Computed values

compound & space group & system & theory & remark & result & expt. \\
\hline
ordered Mg0.25Cd0.5Zn0.25O & P3m1 & - & PBEsol & - & calculated energy gap between occupied and unoccupied states 0.081 eV & - \\
MgTiN2 & Pnma & S_N (next to 2 Mg and 3 Ti), 1 in 16 & mBJ & doubtful: the moment doesn't fit the electron count, so bands are partly filled on this k-mesh & net magnetic moment of the simulation cell (spin only) 0.778 μ_B; maximum spin magnetic moment on a single atom 0.213 μ_B & - \\
MnMoO4 (0 0 1) surface & P2/c & 4.7 Å film & r2SCAN & not the ground state & electron affinity (EA) 5.0 eV & - \\
beta-Ga2O3 (1 0 0) surface & - & 6.0 Å film & LDA & - & E_vac − E_VBM 7.4 eV & - \\
theta-TaN (11-20) surface & - & 5.9 Å film & PET-OMat-S (machine-learned potential) & - & γ_surf 2.6 J m-2 & - \\
ZB InAs (1 1 0) surface & - & 6.6 Å film & HSE06+D3(BJ) & - & E_vac − E_VBM 5.3 eV & ionisation energy = 5.42 eV ((110) face) \\
Sr2AuC (0 0 1) surface & Cmcm & 10.0 Å film & PBE & - & work function 2.2 eV & - \\
rutile-type CaBr2 (0 0 1) surface & - & 4.4 Å film & PBEsol & - & γ_surf 0.3 J m-2 & - \\
PtNiGe2 & Pmn21 & - & PET-OMat-S (machine-learned potential) & - & V/N 15 A^3/atom & - \\
D019 Mg3Sn (0001) surface & - & 10.3 Å film & r2SCAN+SOC & doubtful: it includes the strain energy of another functional's geometry & γ_surf 0.5 J m-2 & - \\
Ga8PN5As2 & Imm2 & - & PBEsol & - & V/N 15 A^3/atom & - \\
Zr3C2 & R3m & - & LDA & doubtful: the average over energy may be far from the value at the Fermi level itself, and can even change the other way & density of states N(E) averaged over approximately E_F ± 0.4 eV 0.457 states/eV per atom & - \\
ZrTaC2 & P4/mmm & - & PBE & - & density of states N(E) averaged over approximately E_F ± 0.2 eV 0.279 states/eV per atom; mean magnitude of the group velocity on the Fermi surface 7.661 10⁵ m/s & - \\
MoAs2 & I4/mmm & - & PBE & - & density of states N(E) averaged over approximately E_F ± 0.2 eV 0.683 states/eV per atom; mean magnitude of the group velocity on the Fermi surface 5.580 10⁵ m/s & - \\
C40 TaSi2 & P6422 & - & revPBE & doubtful: it includes the strain energy of another functional's geometry & formation energy -0.4 eV/atom & formation enthalpy = -28.466 kcal/mol (298 K) \\
ordered Sn0.25Si0.75C & P3m1 & - & GLLB-SC & - & calculated minimum direct band gap 3.423 eV & - \\
ScSbSe2Te & R3m & 2D form, 1 layer & HSE06 & - & calculated VBM–CBM gap 1.0 eV & - \\
Si3N4 & - & thin (0001)-oriented layer, about 7 Å thick, with Sb for the outermost N & LDA & - & electron affinity (EA) 4.0 eV & - \\
CuAg3 & Pm-3m & - & PET-MAD-S 1.6 (machine-learned potential) & - & V/N 16 A^3/atom & - \\
Hf2ZrSe3Te3 & P3m1 & neutral V_Hf (site 2 of 2), 36-atom cell, from the pure elements & PET-OMAD-S (machine-learned potential) & doubtful: it includes the strain energy of another functional's geometry & formation energy 4.6 eV & - \\
Co2Ni2Cu & - & thin (001)-oriented layer, about 12 Å thick (on the ordered crystal's own axes) & PBEsol & - & net magnetic moment μ 0.9 μB per atom & - \\
ordered PbZr0.5Ti0.5O3 (0 1 0) surface & Amm2 & 12.0 Å film & MACE-MPA-0+D3(BJ) (machine-learned potential) & - & γ_surf 1.0 J m-2 & - \\
W3S5Se & Cm & 2D form, 2 layers & PBE+D3(BJ) & - & average nearest-neighbour interatomic distance 2.421 Å; thickness between the outermost atoms 9.462 Å; average spacing between neighboring layers 6.138 Å & - \\
NiAs-type CrSb (11-20) surface & P63/mmc & 4.0 Å film & SevenNet-l3i5 (machine-learned potential) & - & γ_surf 0.6 J m-2 & - \\